Computed values

DFT-LDA predicts that delta-hafnium(III) nitride has a mean atomic volume of 11 Å³/atom. Experiment gives it a volume of 11.53 Å³/atom (diffraction).

revPBE predicts that HfMoC in No. 156 has an electronic DOS in a window of about ±0.2 eV centered on the Fermi energy of 0.643 states/eV per atom, an average electron speed at the Fermi level of 2.074 10⁵ m/s, a direction-averaged Drude plasma frequency of 2.138 eV, an in-plane Drude plasma frequency of 2.224 eV, a c-axis Drude plasma frequency of 1.954 eV and an orientationally averaged ρλ figure of merit of 22.62 10⁻¹⁶ Ω m².

DFT (PBEsol) predicts that Rb₃NbO₈ in No. 121 has a Hill shear modulus of 14.60 GPa, a polycrystalline Young's modulus (Hill) of 38.06 GPa, an elastic stiffness constant C11 of 75.45 GPa, an elastic stiffness constant C12 of 24.20 GPa and an elastic stiffness constant C13 of 15.40 GPa.

DFT-LDA gives Sr₂Sn in No. 62 (remark: doubtful: the gap is so narrow that the bands may be crossed or inverted) a calculated band gap of 0.1 eV.

PBE+D3 gives Al₃P₂Sb in No. 119 ((001)-plane biaxial strain: +0.8%) an E_strained − E_unstrained of 0.999 meV per atom and a mean in-plane normal stress in the tension-positive convention of 0.855 GPa.

GFN1-xTB (tight binding) predicts that InAl₂P₂As in No. 119 has an elastic stiffness constant C44 of 37.58 GPa, a Poisson's ratio νH in the Hill approximation of 0.327, a Vickers hardness HV from an empirical formula of 4.058 GPa, a speed of sound (longitudinal, polycrystalline) of 5.311 km/s, a polycrystalline transverse sound velocity of 2.696 km/s and an elastic Debye temperature θD of 316.9 K.

SCAN gives PtCu in No. 194 a mean atomic volume of 15 Å³/atom.

DFT (PBEsol) predicts that gallium monoarsenide has an orientation-averaged phonon thermal conductivity at room temperature of 36.70 W/m-K and a lattice thermal conductivity (κxx + κyy + κzz)/3 at room temperature with one isotope per element of 37.45 W/m-K. When it is measured, the thermal conductivity is 46 W/(m K) (typical value).

r2SCAN meta-GGA predicts that TiAg₂Al in No. 99 has a ρ(300 K) of 17 μΩ cm.

PBE+D3 gives AlBP₂ in No. 115 (+2% axial strain along [100] at fixed cross-section) an E_strained − E_unstrained of 4.132 meV per atom and a uniaxial normal stress (compression negative) of 4.173 GPa.

DFT (PBEsol) gives AlMo₃ in No. 123 (remark: without LO-TO splitting) an ω_max(Γ) of 347 cm-1.

PET-OMat-S (machine-learned potential) predicts that tetragonal perovskite lead(II) titanate ((001)-plane biaxial strain: -1%) (remark: doubtful: it relaxed to a cell whose proportions differ from the given one's by over 8%) has a mean atomic volume of 14 Å³/atom. When unstrained PbTiO3 (P4mm) is measured, the volume is 12.67 Å³/atom (158 K, diffraction).